{"formula": "Sr4SiGe3", "sg": "Pmm2", "case": "Al substituting for Ge (site 1 of 3), 1 in 12", "xc": "PBEsol", "substitution energy E_sub [eV]": 0.80}
{"formula": "InGa4AlAs3N3", "sg": "P1", "xc": "r2SCAN", "mean bond length at the As site for 4-fold coordination [Å]": 2.471}
{"formula": "Ga6AlP3As4", "sg": "Cm", "case": "neutral aluminum self-interstitial, supercell size: 42 atoms, reference: pure elements", "xc": "r2SCAN", "remark": "doubtful: a label or description may not fit the structure that was computed", "E_f [eV]": 3.35}
{"formula": "CaIrGa4", "sg": "Pmma", "case": "(001) surface, 13.8-Å-thick slab", "xc": "HSE06", "remark": "doubtful: it includes the strain energy of another functional's geometry", "surface energy σ [J m-2]": 1.08}
{"formula": "Hf6TiN7", "sg": "I4/mmm", "xc": "optB88-vdW", "DOS within ~0.4 eV of E_F [states/eV per atom]": 0.342}
{"formula": "orthorhombic barium vanadium sulfide", "case": "(110) surface, 17.2-Å-thick slab", "xc": "HSE06", "remark": "doubtful", "conduction band minimum below the vacuum level [eV]": 3.96}
{"formula": "ordered Hf0.75Zr0.25Fe", "sg": "P4/mmm", "case": "(110) surface, 4.4-Å-thick slab", "xc": "HSE06", "remark": "doubtful", "DOS within ~0.2 eV of E_F [states/eV per atom]": 0.524}
{"formula": "CoNiCu4", "sg": "Cm", "xc": "r2SCAN", "remark": "without LO-TO splitting", "highest optical phonon frequency at Γ [1/cm]": 275}
{"formula": "ordered Cs0.5Rb0.5CdP", "sg": "P-3m1", "case": "(11-20) surface, 8.8-Å-thick slab", "xc": "mBEEF", "remark": "doubtful: it includes the strain energy of another functional's geometry", "surface energy σ [J m-2]": 0.36}
{"formula": "ordered In0.2Ga0.8N", "sg": "Cm", "case": "neutral missing gallium atom (site 1 of 4), calculated in a cell of 30 atoms", "measured": "In0.2Ga0.8N (alloy, P63mc): band gap = 2.58 eV (film, 51 nm, band-edge photoluminescence peak)", "xc": "r2SCAN", "theoretical width of the largest electronic gap close to E_F [eV]": 0.520, "theoretical E_gap (HOMO-LUMO) [eV]": 0.267}
{"formula": "Sc2Hf3N4", "sg": "P-3m1", "case": "(10-11) surface, 5.4-Å-thick slab", "xc": "r2SCAN", "work function Φ [eV]": 3.26}
{"formula": "WAl3", "sg": "Pmm2", "case": "neutral missing aluminum atom (site 3 of 3), 32-atom simulation cell, Al-rich chemical potentials", "xc": "PBEsol", "E_f [eV]": 2.04}